Simulation summary

SevenNet-0 (machine-learned potential) gives tetragonal Ti3Zn2Al [P4/mmm, #123] a lowest zone-centre optic mode frequency (negative when imaginary) of 86.22 cm-1. r²SCAN gives tetragonal KCoO2 [P4/nmm, #129] (+1% (001) biaxial strain) (remark: not the ground state) a maximum spin magnetic moment on a single atom of 2.798 Bohr magnetons, a ΔE vs. the undeformed cell of 1.711 meV per atom and an average in-plane stress (σxx + σyy)/2 (tensile > 0) of 1.888 GPa. PET-MAD-S 1.6 (machine-learned potential) predicts that orthorhombic SiO2 [C2221, #20] has a volume of 14.8 Å3/atom. In the lab, SiO2 (C2221) shows a volume of 15.08 Å³/atom (diffraction). PBEsol predicts that monoclinic Ge6Se2Te3S [C2, #5] (remark: without LO-TO splitting) has a maximum zone-center phonon frequency (no LO-TO splitting) of 222 cm-1. SevenNet-l3i5 (machine-learned potential) gives trigonal MgSc2GeO6 [P-3m1, #164] (+1.6% (0001) biaxial strain) a ΔE vs. the undeformed cell of 4.240 meV per atom and an average in-plane stress (σxx + σyy)/2 (tensile > 0) of 3.307 GPa. rev-vdW-DF2 gives monoclinic BaSrV2O7 [C2, #5] a volume of 17.3 Å3/atom. HSE06 predicts that rhombohedral MgSrF2 [R-3m, #166] has an electronic density of states near the Fermi level (within about 0.2 eV) of 0.234 states/eV per atom, an avg. Fermi velocity vF of 6.338 10⁵ m/s, a stiffness matrix element C11 of 35.03 GPa, a stiffness matrix element C12 of 53.36 GPa, a stiffness matrix element C13 of 29.72 GPa and a stiffness matrix element C33 of 86.65 GPa. r2SCAN+D3(BJ)-ATM gives orthorhombic MgZnTe2 [Pmc21, #26] (remark: without LO-TO splitting) a maximum zone-center phonon frequency (no LO-TO splitting) of 266 cm-1. r2SCAN+D3(BJ) predicts that monoclinic LuNbO4 [C2/m, #12] has an ε∞ (isotropic average) of 4.055 and a static refractive index n(0) averaged over directions of 2.014. optB86b-vdW predicts that hexagonal CuAg [P6/mmm, #191] has a formation enthalpy of 0.25 eV per atom. r²SCAN predicts that tetragonal InAl2Sb3 [I-4m2, #119] (remark: without LO-TO splitting) has a maximum zone-center phonon frequency (no LO-TO splitting) of 329 cm-1. vdW-DF3-opt2 gives cubic Cu3Ge [Pm-3m, #221] a volume of 12.5 Å3/atom.